Computed values

Task: estimate the r2SCAN result for monoclinic Ba3RhPd (space group #11) (remark: metallic, and in good metals electrons carry most of the heat).
Answer: bulk over shear modulus 3.18, longitudinal sound speed 2.37 km/s, transverse sound speed 1.12 km/s, mean sound speed 1.26 km/s, Debye temperature 115 K and minimum lattice thermal conductivity 0.24 W/(m K)

Q: What does r²SCAN+rVV10 give for Se3S2 (space group Cc)?
A: The bulk over shear modulus is 2.40, the longitudinal sound speed is 1.90 km/s, the transverse sound speed is 0.98 km/s, the mean sound speed is 1.10 km/s, the Debye temperature is 103 K and the minimum lattice thermal conductivity is 0.21 W/(m K).

Q: What does r²SCAN+rVV10 give for Sr3AlO (space group Pm-3m) (remark: metallic, and in good metals electrons carry most of the heat)?
A: The bulk over shear modulus is 1.46, the longitudinal sound speed is 4.79 km/s, the transverse sound speed is 2.87 km/s, the mean sound speed is 3.17 km/s, the Debye temperature is 314 K and the minimum lattice thermal conductivity is 0.65 W/(m K).

Q: What does r2SCAN give for SrCa3Ag4 (space group P4/mmm) (remark: metallic, and in good metals electrons carry most of the heat)?
A: The bulk over shear modulus is 2.42, the longitudinal sound speed is 3.38 km/s, the transverse sound speed is 1.75 km/s, the mean sound speed is 1.96 km/s, the Debye temperature is 196 K and the minimum lattice thermal conductivity is 0.43 W/(m K).

Q: What does r2SCAN give for tetragonal AgZnPS4 (space group #82)?
A: The bulk over shear modulus is 2.49, the longitudinal sound speed is 4.21 km/s, the transverse sound speed is 2.15 km/s, the mean sound speed is 2.41 km/s, the Debye temperature is 255 K and the minimum lattice thermal conductivity is 0.60 W/(m K).

Task: estimate the r2SCAN result for orthorhombic barium cerate (BaCeO3) (space group #74).
Answer: bulk over shear modulus 2.45, longitudinal sound speed 5.41 km/s, transverse sound speed 2.78 km/s, mean sound speed 3.11 km/s, Debye temperature 359 K and minimum lattice thermal conductivity 0.92 W/(m K)
In the lab, BaCeO3 (Pnma) shows a Debye temperature of 365 K (polycrystal, calorimetric, adiabatic calorimetry).

Task: estimate the r²SCAN+U result for orthorhombic LaFeO3 (space group Pnma).
Answer: bulk over shear modulus 2.08, longitudinal sound speed 6.61 km/s, transverse sound speed 3.58 km/s, mean sound speed 3.99 km/s, Debye temperature 516 K and minimum lattice thermal conductivity 1.4 W/(m K)

Q: What does r2SCAN give for FeRh2Cu (space group P4/mmm) (remark: metallic, and in good metals electrons carry most of the heat)?
A: The bulk over shear modulus is 2.71, the longitudinal sound speed is 5.49 km/s, the transverse sound speed is 2.73 km/s, the mean sound speed is 3.07 km/s, the Debye temperature is 388 K and the minimum lattice thermal conductivity is 1.1 W/(m K).

Q: What does r²SCAN+rVV10 give for monoclinic C7H7BrN2O (space group #4)?
A: The bulk over shear modulus is 2.91, the longitudinal sound speed is 3.33 km/s, the transverse sound speed is 1.62 km/s, the mean sound speed is 1.82 km/s, the Debye temperature is 248 K and the minimum lattice thermal conductivity is 0.77 W/(m K).

Q: What does r2SCAN give for rhombohedral Zr2VAl3 (space group #166) (remark: metallic, and in good metals electrons carry most of the heat)?
A: The bulk over shear modulus is 1.27, the longitudinal sound speed is 7.09 km/s, the transverse sound speed is 4.40 km/s, the mean sound speed is 4.85 km/s, the Debye temperature is 552 K and the minimum lattice thermal conductivity is 1.3 W/(m K).

Task: estimate the r²SCAN+rVV10 result for monoclinic BaYAuTe3 (space group #11).
Answer: bulk over shear modulus 2.16, longitudinal sound speed 3.01 km/s, transverse sound speed 1.61 km/s, mean sound speed 1.80 km/s, Debye temperature 167 K and minimum lattice thermal conductivity 0.34 W/(m K)

Q: What does r2SCAN give for orthorhombic CaScNi2Si4 (space group #38) (remark: metallic, and in good metals electrons carry most of the heat)?
A: The bulk over shear modulus is 1.89, the longitudinal sound speed is 6.96 km/s, the transverse sound speed is 3.88 km/s, the mean sound speed is 4.32 km/s, the Debye temperature is 514 K and the minimum lattice thermal conductivity is 1.3 W/(m K).

Q: What does r2SCAN give for orthorhombic antimony(III) fluoride (SbF3) (space group #19)?
A: The bulk over shear modulus is 1.45, the longitudinal sound speed is 2.37 km/s, the transverse sound speed is 1.42 km/s, the mean sound speed is 1.57 km/s, the Debye temperature is 185 K and the minimum lattice thermal conductivity is 0.45 W/(m K).

Task: estimate the r²SCAN+rVV10 result for C12H8MnN2O4 (space group C2/c).
Answer: bulk over shear modulus 3.20, longitudinal sound speed 4.29 km/s, transverse sound speed 2.01 km/s, mean sound speed 2.27 km/s, Debye temperature 317 K and minimum lattice thermal conductivity 1.0 W/(m K)

Task: estimate the r²SCAN+rVV10 result for triclinic C5H5ON3 (space group #2).
Answer: bulk over shear modulus 2.01, longitudinal sound speed 4.21 km/s, transverse sound speed 2.30 km/s, mean sound speed 2.57 km/s, Debye temperature 365 K and minimum lattice thermal conductivity 1.1 W/(m K)

Q: What does r2SCAN give for Zr2Ni2Si3 (space group Cmcm) (remark: metallic, and in good metals electrons carry most of the heat)?
A: The bulk over shear modulus is 1.70, the longitudinal sound speed is 7.03 km/s, the transverse sound speed is 4.04 km/s, the mean sound speed is 4.48 km/s, the Debye temperature is 545 K and the minimum lattice thermal conductivity is 1.4 W/(m K).